HSE06 hybrid DFT predicts that substitutional Lu on the Sn site in rock-salt tin(II) selenide (space group Fm-3m) (1 in 16) has a calculated HOMO-LUMO gap of 0.000 eV. MACE-MPA-0+D3(BJ) (machine-learned potential) gives Ag2SeS3Ta2O14 (space group Pm) an atomic volume of 14 Å^3/atom. r2SCAN meta-GGA gives a (110)-oriented slab of VMnAl2 (about 12 Å thick, with Si for the outermost Al) (remark: doubtful) a magnetization M of 0.1 μ_B/atom. HISS gives substitutional Br on the Te site in La2BiTe (space group R-3m) (1 in 7) an electronic density of states near the Fermi level (within about 0.4 eV) of 0.380 states/eV per atom. r2SCAN meta-GGA predicts that Mg5Au6Ga (space group Immm) has an atomic volume of 17 Å^3/atom. HSE06 hybrid DFT gives Sc substituting for Ti in TiTaCr4 (space group F-43m) (1 in 4) an electronic density of states near the Fermi level (within about 0.4 eV) of 0.379 states/eV per atom. BEEF-vdW gives a neutral Co monovacancy (12-fold site) in Zr4Co7Ge3Si3 (space group R3m) (34-atom cell) (remark: doubtful: the average over energy may be far from the value at the Fermi level itself, and can even change the other way) an electronic density of states near the Fermi level (within about 0.4 eV) of 0.554 states/eV per atom. rev-vdW-DF2 predicts that Ge2SeTe (space group Pmc21) has a bulk modulus B_0 of 27 GPa. Experiment gives Ge2SeTe (alloy, R3m) a bulk modulus of 43 GPa (synchrotron powder XRD in a diamond anvil cell). GGA-PBEsol predicts that a (001) slab of Mg2La8In (space group C2/m) (22.8 Å film) has an electronic density of states near the Fermi level (within about 0.2 eV) of 1.205 states/eV per atom. TASK predicts that the (10-10) surface of Pt5Al (space group P-62m) (4.1 Å film) has an electronic density of states near the Fermi level (within about 0.2 eV) of 1.387 states/eV per atom. r2SCAN+SOC predicts that substitutional I on the Te site in Ti2Te3 (space group R-3) (1 in 18) has an electronic density of states near the Fermi level (within about 0.4 eV) of 0.769 states/eV per atom. r2SCAN meta-GGA gives a (100) slab of MgSc2Au2 (space group P4/mbm) (19.1 Å film) an average distance from each atom to its closest neighbor of 2.802 Å, a separation of the film's two opposite outermost atomic planes of 17.57 Å and a minimum atomic pair distance r_min of 2.741 Å. HSE03 gives a neutral Te antisite on the Sb site in a sheet of MnSbTe (36-atom cell) a total magnetization of the cell of 37.37 Bohr magnetons and a highest spin magnetic moment among all atomic sites of 3.646 Bohr magnetons. SOGGA11 predicts that a neutral H interstitial in Ca5Ge3H (space group I4/mcm) (36-atom cell) has an electronic density of states near the Fermi level (within about 0.4 eV) of 0.451 states/eV per atom. r2SCAN+SOC gives MgZn2-type Na2Ba an electronic density of states near the Fermi level (within about 0.4 eV) of 0.798 states/eV per atom. r2SCAN+SOC predicts that Sc2Sn3Bi (space group I41/amd) has an electronic density of states near the Fermi level (within about 0.4 eV) of 0.435 states/eV per atom. r2SCAN meta-GGA gives LaAuSi (space group P63/mmc) an electronic density of states near the Fermi level (within about 0.4 eV) of 0.485 states/eV per atom. PET-OMat-S (machine-learned potential) gives a (100) slab of MoPt4 (space group I4/m) (12.4 Å film) a surface energy of 2.4 J m⁻². PBEsol+DMFT gives a (110) slab of Mn2IrAl (space group F-43m) (8.3 Å film) a largest persistent d-electron local moment in the paramagnet of 3.956 Bohr magnetons and a maximum instantaneous local moment of a d shell of 4.048 Bohr magnetons. PET-OMat-S (machine-learned potential) predicts that ZrTa2Al4 (space group I4/mmm) has an E_form of -0.4 eV per atom. PET-OMAD-S (machine-learned potential) gives a (110) slab of Ti2WAl (space group Fm-3m) (8.9 Å film) a surface energy of 2.2 J m⁻². SCAN+rVV10 gives Si substituting for N in SrNbNO2 (space group P4mm) (1 in 8) (remark: doubtful: it includes the strain energy of another functional's geometry) a ΔE_sub of 6.0 eV. r2SCAN meta-GGA predicts that a (101) slab of CoNi4Cu (space group P4/mmm) (4.8 Å film) (remark: doubtful) has a magnetization M of 0.8 μ_B/atom. WC gives a (100) slab of VGa3 (space group I4/mmm) (5.5 Å film) (remark: doubtful: the cell may not be fully relaxed) an electronic density of states near the Fermi level (within about 0.2 eV) of 0.788 states/eV per atom, a degree of spin polarisation around E_F of -8.19 % and a highest spin magnetic moment among all atomic sites of 1.173 Bohr magnetons. PET-OMat-S (machine-learned potential) gives substitutional Ru on the Ti site in Rb2TiF5 (space group P4/mmm) (1 in 4) a ΔE_sub of 6.1 eV. r2SCAN meta-GGA predicts that a (010) slab of V3C2 (space group Cmcm) (4.6 Å film) has an electronic density of states near the Fermi level (within about 0.2 eV) of 0.757 states/eV per atom. r2SCAN meta-GGA gives a neutral Pd interstitial in BaPd4B (space group Pnma) (24-atom cell, from the pure elements) an E_form of 2.4 eV. MACE-MPA-0 (machine-learned potential) predicts that substitutional Li on the Co site in MnCo2Ge (space group Fm-3m) (1 in 16) has a ΔE_sub of 0.3 eV. r2SCAN+D3(BJ) gives a (100) slab of ScPd7As2 (space group I4/mmm) (8.0 Å film) a vacuum work function of 4.5 eV. r2SCAN meta-GGA predicts that the (001) surface of VMo2 (space group I4/mmm) (4.6 Å film) has an average distance from each atom to its closest neighbor of 2.583 Å, a separation of the film's two opposite outermost atomic planes of 2.750 Å and a minimum atomic pair distance r_min of 2.583 Å. r2SCAN meta-GGA predicts that Na substituting for Sr in Sr2PtNiO6 (space group R-3) (1 in 6) has a ΔE_sub of 4.5 eV. DFT-LDA gives substitutional Cd on the Al site (next to 6 Ca and 3 Mg) in CaMgAl (space group P-62m) (1 in 9) (remark: doubtful: it includes the strain energy of another functional's geometry) a ΔE_sub of -0.2 eV.